Calculated properties

formula & symmetry & case & theory & remark & result & experiment \\
\hline
BFO & P4mm, no. 99 & - & rev-vdW-DF2 & - & cell parameter a 3.715 Å; cell parameter along the c axis 4.749 Å; density ρ 7.926 g/cm^3; mean nearest-neighbor separation 1.995 Å; min. Fe–1NN distance 1.854 Å; longest Fe bond length in the first coordination shell 1.969 Å & BiFeO3 (rhombohedral R3c): density = 8.33 g/cm³ (powder, X-ray density, XRD Rietveld) \\
CoPt2Ni3 & Cm, no. 8 & (100) in-plane biaxial strain of +2.4% & EAM (force field) & - & mean atomic volume 12 Å³/atom & - \\
CoCl2 & - & sheet & DFT-HSE06 & - & max. atomic spin moment ms 2.682 μ_B & - \\
VS2 & - & sheet, +3% uniaxial strain in its plane, at right angles to a shortest lattice vector, other dimensions held & DFT-PBEsol & - & work function 6.0 eV & - \\
Sb4S3Te3 & C2/m, no. 12 & uniaxially strained by +2.4% along [001] & PBE+D3(BJ) & - & strain-induced change in total energy 2.582 meV atom⁻¹; tension-positive uniaxial stress 1.246 GPa & - \\
HgSbSe2 & R-3m, no. 166 & - & DFT-PBE & - & mean atomic volume 27 Å³/atom & - \\
NiSb2 & Pnnm & -2.4% biaxial strain in the (001) plane & MACE-MPA-0 (machine-learned potential) & - & mean atomic volume 21 Å³/atom & unstrained NiSb2 (Pnnm): volume = 20.95 Å³/atom (diffraction) \\
Mo2S3Se & - & two-dimensional structure, biaxial in-plane strain ε = +1% & vdW-DF-cx & - & strain-induced change in total energy 2.675 meV atom⁻¹; mean normal membrane stress (tension positive) 1.595 N/m & - \\
TiRuIrAl & P4mm, no. 99 & - & DFT-PBE & doubtful & G_VRH 111.8 GPa; E_Hill 286.8 GPa; C11 342.7 GPa; C12 163.4 GPa; C13 139.5 GPa; C33 408.5 GPa & - \\
W4S3Se4Te & Cm & - & PBE0@PBE & - & calculated direct gap Eg,dir 2.393 eV & - \\
MnCo4Ni3 & P-4m2, no. 115 & - & MEAM (force field) & without LO-TO splitting & highest-frequency Γ mode without LO–TO splitting 300 cm^-1 & - \\
SnSi11 & R3 & on the lattice of GeSi11 & PET-OMat-S (machine-learned potential) & - & C44 46.20 GPa & - \\
Zn2SSe & P-4m2 & +1.2% uniaxial strain along [001] & DFT-PBE & - & static relative permittivity 10 & - \\
Mn3PtNi8 & P4/mmm, no. 123 & (001) in-plane biaxial strain of +1.2% & PET-OMat-S (machine-learned potential) & - & strain-induced change in total energy 2.240 meV atom⁻¹; mean in-plane stress σ∥ (positive = tensile) 2.475 GPa & - \\
Sr2LaNbO6 & P4/mmm, no. 123 & - & SevenNet-0 (machine-learned potential) & - & formation energy per atom -2.7 eV/atom & - \\
Zr3TiN4 & Pmmm, no. 47 & (010) in-plane biaxial strain of -0.8% & DFT-PBE & - & DOS near EF (about ±0.2 eV) 0.377 states/eV per atom; strain-induced change in total energy 2.876 meV atom⁻¹; mean in-plane stress σ∥ (positive = tensile) -4.861 GPa & - \\